formula, space group, method, volume [A^3/atom], lab value
Mn3FeSi4, R3, r²SCAN, 11.6, -
Ti2C, P42/mnm, r²SCAN, 13.1, -
TaPd, "P4/nmm, No. 129", r²SCAN, 16.4, -
CsOCN, Ima2, r²SCAN, 21.4, -
BeSnAsP, "Cc, No. 9", r²SCAN, 21.0, -
Mg4TiN4, P-1, r²SCAN, 11.9, -
Sc5MoN6, "C2/m, No. 12", r²SCAN, 11.1, -
MgGa2GeO6, "P21/c, No. 14", r²SCAN, 10.7, -
Y3HgTe2, "Immm, No. 71", r2SCAN+rVV10, 28.7, -
Li2NiSn2, "I41/amd, No. 141", r²SCAN, 18.0, -
Ca2YO3, Immm, r²SCAN, 13.7, -
SrCa, "P-6m2, No. 187", r²SCAN, 49.9, -
YMoN3, "C2/c, No. 15", r²SCAN, 14.9, -
TaNb2Te6, C2/m, r2SCAN+rVV10, 26.6, -
α-pentatantalum trisilicide, -, r²SCAN, 15.8, volume 15.76 Å³/atom (diffraction)
tetragonal yttrium pyrogermanate, -, r²SCAN, 13.1, volume 13.02 Å³/atom (diffraction)
TiNbC2, R-3m, r²SCAN, 10.7, -
CrGe2, "I4/mmm, No. 139", PBEsol, 13.5, -
La3GaSe2, "Immm, No. 71", r2SCAN+rVV10, 29.2, -
half-Heusler ScPtSb, -, r²SCAN, 21.4, -
Heusler Co2FeSi, -, r²SCAN, 11.0, -
Ba3Ta2O8, "R-3m, No. 166", r²SCAN, 17.5, -
Ti4Ta2C5, "C2/m, No. 12", r²SCAN, 11.4, -
Sc2MoAl3, "R-3m, No. 166", r²SCAN, 18.1, -
Fe5Ir3, "Cmmm, No. 65", r²SCAN, 13.2, -
ZnAlSbTe, "R3m, No. 160", r²SCAN, 29.1, -
Hf3SnO8, "P2, No. 3", r²SCAN, 12.2, -
Cd4OS3, "I-42m, No. 121", r²SCAN, 22.7, -
Zr3InC2, "P63/mmc, No. 194", r²SCAN, 16.6, -
V3Sn, "Cmcm, No. 63", r²SCAN, 15.7, V3Sn (Pm-3n): volume 15.35 Å³/atom (diffraction)
MgTaN2, "P63/mmc, No. 194", r²SCAN, 10.3, -
magnesium zirconate, "R3c, No. 161", r²SCAN, 11.5, -